DFT results

Compound, Symmetry, System, Functional, Remark, K_0 [GPa], expt.
Ba₂GeTe₃, P-3m1, -, SevenNet-0 (machine-learned potential), -, 32, -
Mg₂LaTaO₆, C2/m, -, MACE-MPA-0+D3(BJ) (machine-learned potential), -, 127, -
AlBNAs, P-6m2, -, PBE+D3(BJ), -, 79, -
ZrTiTaN₃, P3m1, -, PET-OMat-S (machine-learned potential), -, 276, -
Mg₆SeTe₅, Cmmm, -, PET-MAD-S 1.6 (machine-learned potential), -, 46, -
Sc2O2Se, I4/mmm, -, DFT-LDA, -, 114, -
InAuSb₂, P-4m2, -, DFT (PBE), -, 44, -
Sr₂InMnO₅F, Pmmm, -, MACE-MPA-0 (machine-learned potential), not the ground state, 109, -
HfSSe, Cm, -, rVV10, -, 37, -
W3Pt, Pm-3m, -, DFT (PBE), -, 300, -
CsCl-type NiSi, -, -, DFT (PBEsol), -, 193, "NiSi (Pnma): bulk modulus 165 GPa (powder, 300 K, synchrotron X-ray diffraction in a diamond anvil cell)"
Cr₂MoO₉, Cmmm, -, SevenNet-0 (machine-learned potential), -, 115, -
hcp Ti, -, -, PET-OMAD-S (machine-learned potential), -, 109, bulk modulus 105.1 GPa (α (hcp))
LaSe, Fm-3m, on the lattice of LaS, SevenNet-l3i5 (machine-learned potential), -, 111, unstrained LaSe (Fm-3m): bulk modulus 74 GPa
Fe₄PbSi₃, R3, -, PET-OMat-S (machine-learned potential), -, 129, -
Cd3STe2, I-4m2, -, DFT (PBE), -, 40, -